GeMn$_5$ (space group Cmmm, #65)
functional: DFT-r2SCAN
volume: 13.9 Å³ per atom

Co$_2$Sc$_3$ (space group C2/m, #12)
functional: DFT-PBEsol
volume: 17.2 Å³ per atom

La3Ni4Ge4 (space group Immm)
functional: DFT-r2SCAN
volume: 19.3 Å³ per atom

ω-Zr (space group P6/mmm), no spin
functional: DFT-r2SCAN
volume: 23.1 Å³ per atom
experiment: Zr (Im-3m): volume 23.72 Å³/atom (diffraction)

V5Cr4Ru (space group P4/mmm), no spin
functional: DFT-r2SCAN
volume: 12.4 Å³ per atom

AlCdGaS$_4$ (space group I$\bar{4}$, #82)
functional: r²SCAN+rVV10
volume: 22.3 Å³ per atom

Fe$_3$Ga$_3$Mn$_2$ (space group C2/m, #12)
functional: DFT-r2SCAN
volume: 13.1 Å³ per atom

CoNbV (space group Amm2, #38)
functional: DFT-PBEsol
volume: 13.4 Å³ per atom

pyrochlore Ca$_2$Ir$_2$O$_7$
functional: DFT-r2SCAN
volume: 12.0 Å³ per atom

AlCuSc (space group Amm2, #38)
functional: DFT-r2SCAN
volume: 16.2 Å³ per atom

BiInO$_4$ (space group Cmmm, #65)
functional: r²SCAN+rVV10
volume: 13.3 Å³ per atom

MgMnO$_6$Ti$_2$ (space group R3, #146)
functional: DFT-r2SCAN
volume: 10.5 Å³ per atom

Ge$_2$NaO$_6$V (space group C2/c, #15)
functional: r²SCAN+U
volume: 11.6 Å³ per atom
experiment: volume 11.60 Å³/atom (diffraction)

CoSc$_2$ (space group I4/mcm, #140)
functional: DFT-r2SCAN
volume: 18.7 Å³ per atom
experiment: volume 19.04 Å³/atom (diffraction)

InRh$_7$ (space group Fm$\bar{3}$m, #225)
functional: DFT-r2SCAN
volume: 14.3 Å³ per atom

LaBi2O4Br (space group P4/mmm)
functional: DFT-r2SCAN
volume: 18.6 Å³ per atom

klockmannite CuSe (space group P63/mmc)
functional: DFT-r2SCAN
volume: 19.9 Å³ per atom
experiment: volume 19.31 Å³/atom (diffraction)

Fe$_5$Li$_5$Ni$_2$O$_{12}$ (space group P2/m, #10)
functional: r²SCAN+U
volume: 9.1 Å³ per atom

Fe3Rh4Ga (space group P4/mmm)
functional: DFT-r2SCAN
volume: 13.4 Å³ per atom

As$_2$MgNi$_4$ (space group P4$_2$/mnm, #136)
functional: DFT-r2SCAN
volume: 13.3 Å³ per atom

double perovskite strontium yttrium tantalate
functional: DFT-r2SCAN
volume: 14.1 Å³ per atom
experiment: volume 14.04 Å³/atom (293 K, diffraction)

cesium magnesium iodide (space group P6$_3$/mmc, #194)
functional: DFT-r2SCAN
volume: 42.0 Å³ per atom

potassium nickel phosphate (space group Pna2$_1$, #33)
functional: r²SCAN+U
volume: 14.0 Å³ per atom
experiment: volume 14.12 Å³/atom (diffraction)

pyrite-type ruthenium disulfide (space group Pa$\bar{3}$, #205)
functional: DFT-r2SCAN
volume: 14.9 Å³ per atom
experiment: volume 14.72 Å³/atom (diffraction)